Simulation summary

* double perovskite Ba2MgWO6 in Fm-3m: DFT (PBEsol) volume 13.1 Å³/atom; vs experiment: volume = 13.35 Å³/atom (diffraction)
* monoclinic AgBrCl in P2₁/m: GFN1-xTB (tight binding) (remark: doubtful: it relaxed to a cell whose proportions differ from the given one's by over 8%) volume 25.6 Å³/atom
* tetragonal BeZn₃Te₄ in I4̄2m: HSE06 hybrid DFT theoretical smallest direct gap 2.731 eV
* hexagonal Hf₂Zr₃TiN₆ in P6̄2m: SCAN volume 11.4 Å³/atom
* tetragonal CuGa₃P₂Te₂ in P4̄m2: MACE-MPA-0 (machine-learned potential) shear modulus (Hill average) 28.48 GPa, Young's modulus (Hill average) 73.89 GPa, elastic constant C11 101.7 GPa, elastic constant C12 28.60 GPa, elastic constant C13 49.08 GPa, elastic constant C33 90.69 GPa
* Pb2ScTaO6 in P4/mmm: DFT (PBEsol) energy of formation -2.41 eV/atom
* tetragonal NbCo₂Si₂ in I4/mmm: HISS density of states within about 0.4 eV of the Fermi level 0.297 states/eV per atom, highest zone-centre vibration of the computed cell 571.4 cm⁻¹
* trigonal GeSi₁₀C in P3m1, +1.5% biaxial strain in the (11-20) plane: SG4 energy relative to the unstrained cell 5.297 meV/atom, mean in-plane stress, positive in tension 3.024 GPa
* monoclinic Ag₂Bi₂S₃Se in C2, on the lattice of Ag2Tl2S3Se: AK13 theoretical smallest direct gap 1.309 eV
* BaRh2O6 in P-31m: WC density of states within about 0.2 eV of the Fermi level 0.658 states/eV per atom
* hexagonal HfTe in P6̄m2: DFT (PBEsol) elastic constant C33 208.2 GPa, elastic constant C44 117.9 GPa, Poisson's ratio (Hill average) 0.259, longitudinal speed of sound in a polycrystal 4.209 km/s, transverse speed of sound in a polycrystal 2.400 km/s, elastic Debye temperature 280.7 K
* rhombohedral Li₇TaO₆ in R3, -1.2% biaxial strain in the (0001) plane: r2SCAN meta-GGA energy relative to the unstrained cell 1.607 meV/atom, mean in-plane stress, positive in tension -2.391 GPa
* orthorhombic Ge₃Si in Pmma, +1.5% biaxial strain in the (010) plane: rVV10 energy relative to the unstrained cell 3.943 meV/atom, mean in-plane stress, positive in tension 1.807 GPa
* monoclinic Zr₂Nb₂CN in P2/m: SevenNet-0 (machine-learned potential) energy of formation -0.88 eV/atom
* half-Heusler ZrIrSb: DFT (PBEsol) (remark: without LO-TO splitting) top optical phonon 203 cm-1
* monoclinic KC₂O₂ in C2/m: DFT (PBEsol) (remark: doubtful) hole mass (harmonic mean over directions) 4.166 m_e